DFT results

We ran DFT-PBEsol on B2 SiRu (+1.6% biaxial strain in the (001) plane) and found that its softest optical mode frequency at q = 0 (negative if unstable) is 216.7 cm^-1.

When cubic BaF2 in Fm-3m is calculated with DFT-PBEsol, the softest optical mode frequency at q = 0 (negative if unstable) is 183.5 cm^-1.

We ran MACE-MPA-0+D3(BJ) (machine-learned potential) on alpha-cristobalite SiO2 in P41212 (remark: without LO-TO splitting) and found that its maximum zone-center phonon frequency (no LO-TO splitting) is 1145 cm^-1. Experimentally, SiO2 (P41212) has a highest zone-centre phonon of 1196 cm⁻¹ (powder, infrared spectroscopy).

We ran PBE+D3 on Ga3SbAs2 in I-4m2 and found that its cell volume per atom is 25 Å^3/atom.

We ran PBE0 on ScAlN2 in P4/mmm (at 3 GPa) and found that its calculated Eg^dir is 2.539 eV.

When BaCdPb2 in Amm2 is calculated with SevenNet-0 (machine-learned potential) (remark: doubtful: it relaxed to a cell whose proportions differ from the given one's by over 8%; without LO-TO splitting), the maximum zone-center phonon frequency (no LO-TO splitting) is 104 cm^-1.

When an ultrathin sheet of InS is calculated with DFT (LDA), the electron affinity is 4.6 eV.

When ordered In0.75Ga0.25Te0.25Se0.75 in P3m1 (+2% uniaxial strain along [11-20], other dimensions held) is calculated with PBE+D3(BJ), the strain-induced change in total energy is 2.053 meV per atom and the longitudinal stress in uniaxial tension (+) or compression (−) is 1.266 GPa.